{"formula": "RbYTe2", "sg": "P63/mmc", "xc": "HSE06 hybrid DFT", "theoretical bandgap energy [eV]": 2.09}
{"formula": "CaY2Te3", "sg": "P-3m1", "xc": "HSE06 hybrid DFT", "theoretical bandgap energy [eV]": 0.00}
{"formula": "laitakarite (Bi4Se3)", "sg": "R-3m, #166", "xc": "optB86b-vdW", "theoretical bandgap energy [eV]": 0.00}
{"formula": "beta-NaFeO2-type CdGeN2", "xc": "QSGW", "theoretical bandgap energy [eV]": 3.02}
{"formula": "chalcopyrite ZnSiP2", "sg": "I-42d, #122", "measured": "band gap 2.08 eV (300 K, pseudodirect, reflectance spectra)", "xc": "DD-RSH-CAM with spin-orbit coupling", "theoretical bandgap energy [eV]": 2.02}
{"formula": "CdIn2GeAs4", "sg": "I-42m", "xc": "HSE06 hybrid DFT", "theoretical bandgap energy [eV]": 0.47}
{"formula": "Rh3Pb7", "sg": "Im-3m, #229", "xc": "r2SCAN meta-GGA", "theoretical bandgap energy [eV]": 0.00}
{"formula": "Zn2GeS4", "sg": "I-42m", "xc": "HSE06 hybrid DFT", "theoretical bandgap energy [eV]": 3.60}
{"formula": "YSBr", "sg": "Pmmn, #59", "xc": "HSE06 hybrid DFT", "theoretical bandgap energy [eV]": 3.88}
{"formula": "ordered HgSe0.25S0.75", "sg": "Pmn2_1, #31", "xc": "r²SCAN+rVV10", "theoretical bandgap energy [eV]": 0.00}
{"formula": "Hf7TcO16", "sg": "Fm-3m, #225", "xc": "r²SCAN0", "theoretical bandgap energy [eV]": 3.10}
{"formula": "wurtzite-derived Zn2SbN3", "sg": "Cmc21", "measured": "Zn2SbN3 (alloy, P63mc): band gap 1.55 eV (film, 4.25 K, near-band-edge photoluminescence)", "xc": "HSE06+D3", "theoretical bandgap energy [eV]": 1.69}
{"formula": "KPb4Se5", "sg": "C2/m, #12", "xc": "r²SCAN+rVV10", "theoretical bandgap energy [eV]": 0.00}
{"formula": "Ag16In7SbB8S32", "sg": "I-4, #82", "xc": "HSEsol", "theoretical bandgap energy [eV]": 1.51}
{"formula": "B2 RhAl", "sg": "Pm-3m", "xc": "r2SCAN meta-GGA", "theoretical bandgap energy [eV]": 0.00}
{"formula": "Cu2CdSnTe2Se2", "sg": "Fmm2", "xc": "HSE06 hybrid DFT", "theoretical bandgap energy [eV]": 0.45}
{"formula": "BaZrTe3", "sg": "Pnma", "xc": "HSE06 hybrid DFT", "theoretical bandgap energy [eV]": 0.29}
{"formula": "MgMnTi2O6", "sg": "R3, #146", "xc": "HSE06 hybrid DFT", "theoretical bandgap energy [eV]": 3.40}
{"formula": "BiGeTe3", "sg": "R-3, #148", "xc": "vdW-DF-cx", "theoretical bandgap energy [eV]": 0.13}
{"formula": "corundum-type Mg4Nb2O9", "xc": "DD-r²SCANH with spin-orbit coupling", "theoretical bandgap energy [eV]": 6.59}
{"formula": "K2Cu2SnTe4", "sg": "Ibam, #72", "xc": "HSE06 hybrid DFT", "theoretical bandgap energy [eV]": 1.02}
{"formula": "Co4Al3Si", "sg": "P4/mmm, #123", "xc": "r2SCAN meta-GGA", "theoretical bandgap energy [eV]": 0.00}
{"formula": "Zn3Te2Se", "sg": "Cc, #9", "xc": "r2SCAN meta-GGA", "theoretical bandgap energy [eV]": 1.69}
{"formula": "CaNH", "sg": "I4mm, #107", "xc": "r2SCAN meta-GGA", "theoretical bandgap energy [eV]": 2.76}